Calculated properties

Task: estimate the PET-OMAD-S (machine-learned potential) result for orthorhombic intermetallic SrAgGa [Imm2].
Answer: bulk modulus B0 47 GPa

Task: estimate the MACE-MPA-0 (machine-learned potential) result for orthorhombic barium calcium hafnium oxide (BaCa5HfO8) [Immm].
Answer: formation energy -3.12 eV atom⁻¹

Task: estimate the SCAN result for tetragonal intermetallic VFe4 [I4/mmm] (remark: doubtful).
Answer: net magnetic moment μ 1.63 μB/atom

Task: estimate the r2SCAN meta-GGA result for tetragonal ordered CdGe0.5Si0.5Sb2 [I-4] (at 3 GPa).
Answer: calculated direct gap Eg,dir 0.464 eV

Task: estimate the DFT-LDA result for tetragonal manganese gallium germanide (MnGaGe) [P4/nmm] (+1.5% shear strain between [110] and [001]).
Answer: net magnetic moment μ 0.67 μB/atom
Measurements on unstrained MnGaGe (P4/nmm) find a net moment of 0.553 μB/atom (at 4.2 K, from the saturation magnetisation).

Task: estimate the r2SCAN meta-GGA result for rhombohedral gallium aluminum phosphide (GaAl6P7) [R3m].
Answer: hole effective mass mh* harmonically averaged over directions 0.376 m₀

Q: What does DFT (PBEsol) give for MgGa2Te3Se [P1] (remark: doubtful)?
A: The conduction-band effective mass is 0.37 m₀.

Task: estimate the r2SCAN meta-GGA result for tetragonal calcium platinum gallium germanide (CaPt2GaGe) [I4mm].
Answer: formation energy -0.84 eV atom⁻¹

Q: What does r2SCAN meta-GGA give for cubic intermetallic MgTiCuPt [F-43m]?
A: The formation energy is -0.57 eV atom⁻¹.

Task: estimate the r2SCAN meta-GGA result for triclinic ordered Ta0.5Nb0.5AsP [P-1].
Answer: density 7.835 g/cm³, mean nearest-neighbor separation 2.545 angstrom, length of lattice vector a 4.843 angstrom, b-axis lattice constant 6.687 angstrom, lattice constant c 7.028 angstrom and mean separation ⟨d⟩ between niobium and its 11 closest neighbors 2.803 angstrom

Task: estimate the DFT (PBEsol) result for tetragonal intermetallic Mg2LuZn4 [I4/mmm].
Answer: bulk modulus B0 67 GPa

Q: What does rVV10 give for trigonal ZrPtS2Se2 [P3m1]?
A: The calculated bandgap is 0.18 eV.

Q: What does r2SCAN meta-GGA give for orthorhombic cesium gold fluoride (CsAuF4) [Immm] (remark: doubtful: two programs disagree under PBEsol)?
A: The length of lattice vector a is 5.386 angstrom, the lattice constant c is 12.68 angstrom and the mean nearest-neighbor separation is 2.105 angstrom.

Q: What does r2SCAN meta-GGA give for hexagonal intermetallic TaNi5 [P-62m]?
A: The length of lattice vector a is 4.428 angstrom, the lattice constant c is 4.057 angstrom, the density is 11.43 g/cm³, the mean nearest-neighbor separation is 2.488 angstrom, the minimum first-shell distance around Ni is 2.470 angstrom and the maximum first-shell bond length around nickel is 2.741 angstrom.

Task: estimate the r2SCAN meta-GGA result for rhombohedral BaSb2Al2O7 [R32] (-2.4% uniaxial strain along [11-20]).
Answer: lattice constant c 24.16 angstrom, density 4.430 g/cm³, mean nearest-neighbor separation 1.867 angstrom, minimum first-shell distance around Al 1.717 angstrom, maximum first-shell bond length around aluminum 1.768 angstrom and mean strain normal to the load axis 0.785 %

Task: estimate the r2SCAN meta-GGA result for Zn2N [Pnnm] (on the lattice of Co2N).
Answer: mean nearest-neighbor separation 1.878 angstrom and average distance from the Zn site to its 3 nearest neighbors 1.912 angstrom

Q: What does r2SCAN+D3(BJ) give for triclinic Bi3SbP4S4 [P1]?
A: The conduction-band effective mass is 0.24 m₀.

Task: estimate the PET-OMat-S (machine-learned potential) result for tetragonal Ga4NAs2P [I-42m].
Answer: atomic volume 19.4 Å³/atom

Q: What does r2SCAN+D3(BJ) give for rhombohedral HfSi5C6 [R3] (+3% biaxial strain in the (0001) plane, other dimensions held)?
A: The ε∞ (isotropic average) is 8.022, the long-wavelength index of refraction (isotropic average) is 2.832 and the double refraction (ne − no) is 0.061.

Task: estimate the DFT (PBEsol) result for trigonal intermetallic CoCu2Sn2 [P3m1] (at 16 GPa).
Answer: min. optical phonon freq. at Γ (imag. as negative) 117.6 cm^-1

Task: estimate the SevenNet-l3i5 (machine-learned potential) result for MgZrIrRh [F-43m].
Answer: formation energy -0.80 eV atom⁻¹

Task: estimate the DFT (PBEsol) result for SrCaI2Br2 [P-1].
Answer: calculated bandgap 3.34 eV

Q: What does DFT-LDA give for orthorhombic lead silicide (Pb3Si) [Pmma]?
A: The density of states within about 0.2 eV of the Fermi energy is 0.189 states/eV per atom.

Task: estimate the r2SCAN+rVV10 result for rhombohedral GeSb3 [R-3m].
Answer: atomic volume 28.2 Å³/atom

Q: What does MS0 give for WTi3N4 [P3m1]?
A: The formation energy is -1.01 eV atom⁻¹.

Q: What does DFT (PBEsol) give for D022 VNi3 [I4/mmm] (-0.75% biaxial strain in the (001) plane)?
A: The min. optical phonon freq. at Γ (imag. as negative) is 216.1 cm^-1.

Q: What does HSE06 hybrid DFT give for cubic intermetallic Y2CuAu [Fm-3m]?
A: The min. optical phonon freq. at Γ (imag. as negative) is 53.54 cm^-1.

Q: What does DFT (PBEsol) give for L12 Ni3Ge [Pm-3m] (-4.5% biaxial strain in the (111) plane) (remark: without LO-TO splitting)?
A: The top zone-centre optical mode is 369 cm^-1.

Q: What does rVV10 give for trigonal ZrMoSe3Te [P3m1] (+1% biaxial strain in the (0001) plane)?
A: The atomic volume is 25.0 Å³/atom.

Q: What does PET-OMat-S (machine-learned potential) give for arsenopyrite-type IrN2 (+1.5% uniaxial strain along [100], other dimensions held) (remark: without LO-TO splitting)?
A: The top zone-centre optical mode is 823 cm^-1.

Task: estimate the HSE06 hybrid DFT result for monoclinic ordered Ba0.75Sr0.25C2 [C2] (+1.8% shear strain between [100] and [010]).
Answer: min. optical phonon freq. at Γ (imag. as negative) 45.17 cm^-1

Task: estimate the mBEEF result for orthorhombic cobalt bismuth selenide (CoBiSe) [Pmn21].
Answer: atomic volume 19.4 Å³/atom